Simulation summary

When ZrSeS$_{2}$ (space group P2$_{1}$/m, No. 11) is calculated with r2SCAN+rVV10, the computed VBM–CBM gap is 0.87 eV.
When CuK$_{3}$O$_{2}$ (space group P4$_{2}$/mnm, No. 136) is calculated with HSE06 hybrid DFT, the computed direct gap E$_{g}$^dir is 3.31 eV.
Experimentally, SrTe (Fm-3m) has a bulk modulus of 40 GPa (powder, high-pressure X-ray diffraction). We ran r2SCAN+rVV10 on rock-salt SrTe (space group Fm-3m) and found that its bulk modulus B$_{0}$ is 37 GPa.
We ran r2SCAN meta-GGA on EuBeSbO5 (space group C2/c) (remark: the magnetic order is undecided) and found that its max. atomic moment is 5.96 μ_B, its spontaneous magnetization is 0.75 T and its ferromagnetic stabilization energy relative to the lowest competing magnetic order is 0.0 meV per magnetic atom.